First-principles data

rhombohedral CBrN (R3m, rhombohedral)
functional: rVV10
remark: without LO-TO splitting
top optical phonon: 2158 cm-1
experiment: CBrN (Pmmn): highest zone-centre phonon = 2190 cm⁻¹ (polycrystal, 78 K, Raman)

ScCuHf2N4 (Cmcm)
functional: PET-OMat-S (machine-learned potential)
remark: without LO-TO splitting
top optical phonon: 741 cm-1

orthorhombic CdPbAs2 (Ama2, orthorhombic)
functional: MACE-MPA-0 (machine-learned potential)
remark: without LO-TO splitting
top optical phonon: 205 cm-1

Pd5Ni (C2/m)
functional: PET-OMat-S (machine-learned potential)
remark: without LO-TO splitting
top optical phonon: 225 cm-1

monoclinic Ti2Nb5 (C2/m, monoclinic)
functional: MACE-MPA-0 (machine-learned potential)
remark: without LO-TO splitting
top optical phonon: 184 cm-1

tetragonal YVS4 (I4_1/a, tetragonal)
functional: PET-OMAD-S (machine-learned potential)
remark: without LO-TO splitting
top optical phonon: 458 cm-1

rhombohedral Ta2Cu2C (R-3m, rhombohedral)
functional: DFT-PBEsol
remark: without LO-TO splitting
top optical phonon: 697 cm-1

hexagonal Be2Hf (P6/mmm, hexagonal), +2.25% uniaxial strain along [11-20], other dimensions held
functional: DFT-r2SCAN
remark: without LO-TO splitting
top optical phonon: 626 cm-1

rhombohedral ordered Ge0.75Sn0.25Se0.25Te0.75 (R3m, rhombohedral)
functional: MACE-MPA-0 (machine-learned potential)
remark: without LO-TO splitting
top optical phonon: 179 cm-1

trigonal MgPb3Sn2S6 (P3m1, trigonal)
functional: DFT-PBEsol
remark: without LO-TO splitting
top optical phonon: 274 cm-1

tetragonal Sc3Au2Ag (P4/mmm, tetragonal)
functional: MACE-MPA-0 (machine-learned potential)
remark: without LO-TO splitting
top optical phonon: 179 cm-1

orthorhombic ordered AuAl0.5Ga0.5Se2 (I222, orthorhombic)
functional: PET-MAD-S 1.6+D3(BJ) (machine-learned potential)
remark: without LO-TO splitting
top optical phonon: 387 cm-1

La2Pt3Hg3 (Amm2)
functional: PET-OMAD-S (machine-learned potential)
remark: without LO-TO splitting
top optical phonon: 142 cm-1

monoclinic ordered Mg0.5Cd0.25Zn0.25Te (Cm, monoclinic)
functional: PET-MAD-S 1.6 (machine-learned potential)
remark: without LO-TO splitting
top optical phonon: 274 cm-1

orthorhombic Mn2CoAl2B2 (Cmmm, orthorhombic)
functional: SevenNet-0 (machine-learned potential)
remark: doubtful: it relaxed to a cell whose proportions differ from the given one's by over 8%; without LO-TO splitting
top optical phonon: 733 cm-1

YFe (P63/mmc)
functional: PET-OMat-S (machine-learned potential)
remark: without LO-TO splitting
top optical phonon: 436 cm-1

rhombohedral Ti5C4O (R-3m, rhombohedral)
functional: MACE-MPA-0 (machine-learned potential)
remark: without LO-TO splitting
top optical phonon: 686 cm-1

monoclinic CuHgAlSe3 (Cm, monoclinic)
functional: SG4
remark: without LO-TO splitting
top optical phonon: 366 cm-1

monoclinic C20H12As4S4 (C2/c, monoclinic)
functional: HSE06+D3(BJ)
remark: without LO-TO splitting
top optical phonon: 3261 cm-1

rhombohedral Be2Zn3S5 (R3m, rhombohedral)
functional: DFT-PBEsol
remark: without LO-TO splitting
top optical phonon: 611 cm-1

monoclinic Sc4AsSe4 (C2/m, monoclinic)
functional: PET-OMAD-S (machine-learned potential)
remark: without LO-TO splitting
top optical phonon: 264 cm-1

rhombohedral Zn2Sc3AlO8 (R-3m, rhombohedral)
functional: SevenNet-l3i5+D3(BJ) (machine-learned potential)
remark: without LO-TO splitting
top optical phonon: 633 cm-1

Pt5Ag (P-62m)
functional: EAM (force field)
remark: without LO-TO splitting
top optical phonon: 180 cm-1

HgBe4S2Te3 (R3m)
functional: PET-OMAD-S (machine-learned potential)
remark: without LO-TO splitting
top optical phonon: 603 cm-1

orthorhombic titanium monosilicide (Cmmm, orthorhombic), +1.5% uniaxial strain along [001], other dimensions held
functional: DFT-PBEsol
remark: without LO-TO splitting
top optical phonon: 348 cm-1

orthorhombic Lu2Cu2SrPbTe6 (Amm2, orthorhombic)
functional: MACE-MPA-0 (machine-learned potential)
remark: without LO-TO splitting
top optical phonon: 146 cm-1

rhombohedral Bi4Te2S (R-3m, rhombohedral)
functional: rVV10
remark: without LO-TO splitting
top optical phonon: 181 cm-1

triclinic C13H12N2O2 (P-1, triclinic), at 1 GPa
functional: r²SCAN+D3(BJ)
remark: without LO-TO splitting
top optical phonon: 3227 cm-1

hexagonal palladium sulfide (P6_3/mmc, hexagonal), +2% biaxial strain in the (0001) plane
functional: DFT-r2SCAN
remark: without LO-TO splitting
top optical phonon: 209 cm-1
experiment: unstrained PdS (tetragonal PdS, P42/m): highest zone-centre phonon = 400.1 cm⁻¹ (ceramic, 10 K, Raman scattering)

tetragonal MnMo7 (P4/mmm, tetragonal)
functional: PET-OMat-S (machine-learned potential)
remark: without LO-TO splitting
top optical phonon: 255 cm-1

LiMgNiPb (F-43m)
functional: MACE-MPA-0 (machine-learned potential)
remark: without LO-TO splitting
top optical phonon: 320 cm-1

orthorhombic Fe2B3 (Cmcm, orthorhombic)
functional: MACE-MPA-0 (machine-learned potential)
remark: without LO-TO splitting
top optical phonon: 922 cm-1